Simulation summary

Task: estimate the PET-OMat-S (machine-learned potential) result for MnGa2 (space group P4/mmm) (remark: without LO-TO splitting).
Answer: highest zone-center phonon frequency 300 cm⁻¹

Q: What does HSE06 give for monoclinic AlGaIn2As3P (space group Cm) (+1% (001) biaxial strain) (remark: without LO-TO splitting)?
A: The highest zone-center phonon frequency is 349 cm⁻¹.

Q: What does PBEsol give for orthorhombic TlCuSSe (space group I212121) (remark: without LO-TO splitting)?
A: The highest zone-center phonon frequency is 294 cm⁻¹.

Task: estimate the PET-OMat-S (machine-learned potential) result for trigonal VTi5C6 (space group P-3m1) (remark: without LO-TO splitting).
Answer: highest zone-center phonon frequency 704 cm⁻¹

Task: estimate the r²SCAN result for Ge5SSe2Te2 (space group R3m) (+2% biaxial strain in the (0001) plane) (remark: without LO-TO splitting).
Answer: highest zone-center phonon frequency 231 cm⁻¹

Task: estimate the PBEsol result for monoclinic Sn2Ge3S2Te3 (space group Cm) (+1% uniaxial strain parallel to [100]) (remark: without LO-TO splitting).
Answer: highest zone-center phonon frequency 233 cm⁻¹

Task: estimate the SG4 result for tetragonal Al2Ir5La (space group I4/mmm) (remark: without LO-TO splitting).
Answer: highest zone-center phonon frequency 375 cm⁻¹

Q: What does PBEsol give for trigonal Zn2Pd2MgBa (space group P-3m1) (+1% biaxial strain in (11-20), no Poisson relaxation) (remark: without LO-TO splitting)?
A: The highest zone-center phonon frequency is 238 cm⁻¹.

Q: What does SOGGA11 give for cubic Ag3PS4 (space group P-43m) (+1% (111) biaxial strain) (remark: without LO-TO splitting)?
A: The highest zone-center phonon frequency is 438 cm⁻¹.

Task: estimate the PET-MAD-S 1.6 (machine-learned potential) result for monoclinic AgRh2La2 (space group P2/m) (-2.4% (001) biaxial strain) (remark: without LO-TO splitting).
Answer: highest zone-center phonon frequency 157 cm⁻¹

Task: estimate the r²SCAN result for tetragonal CrMgSr2O6 (space group I4/m) (remark: without LO-TO splitting).
Answer: highest zone-center phonon frequency 790 cm⁻¹

Task: estimate the SevenNet-0 (machine-learned potential) result for hexagonal AgNaTe (space group P63/mmc) (remark: without LO-TO splitting).
Answer: highest zone-center phonon frequency 139 cm⁻¹

Task: estimate the HSE03 result for trigonal MoTa5 (space group P-3m1) (remark: without LO-TO splitting).
Answer: highest zone-center phonon frequency 201 cm⁻¹

Task: estimate the SevenNet-l3i5 (machine-learned potential) result for orthorhombic Eu4SSe2Te (space group Cmmm) (remark: without LO-TO splitting).
Answer: highest zone-center phonon frequency 180 cm⁻¹

Task: estimate the HSE12s result for wolframite TaInO4 (-0.5% (001) biaxial strain) (remark: without LO-TO splitting).
Answer: highest zone-center phonon frequency 859 cm⁻¹
In experiments on unstrained TaInO4 (P2/c), the highest zone-centre phonon is 829 cm⁻¹ (powder, Raman scattering).

Q: What does r²SCAN give for K2Mg2AsBi (space group P4mm) (remark: without LO-TO splitting)?
A: The highest zone-center phonon frequency is 275 cm⁻¹.

Q: What does r²SCAN+D3(BJ)-ATM give for rhombohedral BeCs4As2 (space group R-3m) (at the lattice parameters of Cs4BeP2) (remark: without LO-TO splitting)?
A: The highest zone-center phonon frequency is 818 cm⁻¹.

Q: What does r²SCAN give for orthorhombic LiNa4I5 (space group Immm) (remark: without LO-TO splitting)?
A: The highest zone-center phonon frequency is 206 cm⁻¹.

Task: estimate the PET-OMAD-S (machine-learned potential) result for GaAl4AsSb4 (space group R3m) (remark: without LO-TO splitting).
Answer: highest zone-center phonon frequency 348 cm⁻¹

Q: What does HSE06 give for rhombohedral BiSnInPd3 (space group R3) (remark: without LO-TO splitting)?
A: The highest zone-center phonon frequency is 183 cm⁻¹.

Task: estimate the PBEsol result for monoclinic WLaN3 (space group P21/m) (remark: without LO-TO splitting).
Answer: highest zone-center phonon frequency 939 cm⁻¹

Q: What does r²SCAN give for tetragonal SnNi3 (space group I4/mmm) (-3% (110) biaxial strain) (remark: without LO-TO splitting)?
A: The highest zone-center phonon frequency is 271 cm⁻¹.

Q: What does r²SCAN give for CdPbF6 (space group R-3) (remark: without LO-TO splitting)?
A: The highest zone-center phonon frequency is 525 cm⁻¹.

Task: estimate the PET-OMAD-S (machine-learned potential) result for trigonal Ca3Se2Te (space group P-3m1) (external pressure of 1 GPa) (remark: without LO-TO splitting).
Answer: highest zone-center phonon frequency 251 cm⁻¹